Calculated properties

Within DFT-r2SCAN, K4SeTe [R-3m, #166] is found to have a theoretical energy band gap of 2.42 eV. Ga2PSb [R3m, #160] ((0001) biaxial strain, ε = +1.2%) was studied in revPBE0+SOC, where its theoretical energy band gap equals 0.62 eV. Mg2STe [R3m] was studied in HSE12, where its theoretical energy band gap equals 2.59 eV. CaAlNbIr2 [I-4m2, #119] was studied in DFT-HSE06, where its theoretical energy band gap equals 0.00 eV. RhPt2Ge2 [P-3m1] was studied in vdW-DF3-opt1, where its theoretical energy band gap equals 0.00 eV. Ca4Ag3AuAs4 [Imm2, #44] (fixed Ca4Ag3AuP4 cell) was studied in DFT-PBEsol, where its theoretical energy band gap equals 0.00 eV. Within HSEsol, Pt5Au [P4/mmm, #123] is found to have a theoretical energy band gap of 0.00 eV. Rb2PdF5 [P4/mmm] was studied in HSE12s, where its theoretical energy band gap equals 0.00 eV. Mg2PbGeP4 [I-4, #82] was studied in BLYP, where its theoretical energy band gap equals 0.57 eV. Within DFT-HSE06, Zn2Cd3HgO6 [P1, #1] is found to have a theoretical energy band gap of 0.89 eV. L21 Co2MnGa (under uniaxial strain of +1.6% in the [110] direction) was studied in DFT-HSE06, where its theoretical energy band gap equals 0.00 eV. In the lab, unstrained Co2MnGa (Fm-3m) shows a band gap of 0 eV (a metal, no gap). Within DFT-HSE06, Cd4Mg2STe5 [P3m1, #156] is found to have a theoretical energy band gap of 1.70 eV. Pb4CdS3Se2 [I4mm] (+0.75% biaxial strain in the (110) plane) was studied in DFT-HSE06, where its theoretical energy band gap equals 0.81 eV. InGa2BAs4 [Pmm2] was studied in GW (G0W0 from HSE06), where its theoretical energy band gap equals 0.98 eV. Ti3MoW2Ge2Si [Amm2, #38] was studied in DFT-r2SCAN, where its theoretical energy band gap equals 0.00 eV. BaAgGa3 [I-4m2, #119] (fixed BaMgGa3 cell) was studied in DFT-PBEsol, where its theoretical energy band gap equals 0.00 eV.